Calculated properties

ordered Zr₀.₂₅Ti₀.₇₅S₂, 2D sheet by HSE06 => calculated direct gap Eg,dir 1.014 eV
Ni4SiGe3 in Pm, at 6 GPa by SevenNet-l3i5 (machine-learned potential) => volume per atom 12.7 Å³/atom
B11 TiAg, at 6 GPa by PBEsol => volume per atom 15.9 Å³/atom; vs experiment: TiAg (P4/mmm) at ambient pressure: volume 17.17 Å³/atom (diffraction)
GaYN2 in P3m1 by PBEsol (remark: doubtful) => hole eff. mass (directional harmonic avg.) 1.681 m0
CaLuScTe₂Se₂ in P2/m, no. 10 by optB88-vdW => calculated bandgap energy 0.59 eV
B₄P₂AsSb in Pmm2, no. 25, +2% uniaxial strain along [001], other dimensions held by r²SCAN => elastic strain energy 4.791 meV/atom, uniaxial tensile stress (negative in compression) 5.738 GPa
Ba₂SrCaTi₄O₁₂ in I4/mmm, no. 139 by LDA => E_f -3.51 eV/atom
IrNi₂GeSi₂ in Pmm2, no. 25, at 4 GPa by PBEsol => density of states within about 0.4 eV of the Fermi energy 0.268 states/eV per atom
InGa₅P₆ in Cm, no. 8 by GFN1-xTB (tight binding) (remark: without LO-TO splitting) => highest-frequency Γ mode without LO–TO splitting 358 cm⁻¹
CrMoB₈ in C2/m, no. 12 by PBEsol => calculated bandgap energy 0.00 eV
Ti₂Si₃C₅ in R3m, no. 160 by PBEsol => bulk elastic modulus 196 GPa
Li3Ti8O16 in P-4m2, +3% uniaxial strain along [001], other dimensions held by CHGNet 0.3.0 (machine-learned potential) => elastic strain energy 3.671 meV/atom, uniaxial tensile stress (negative in compression) 3.350 GPa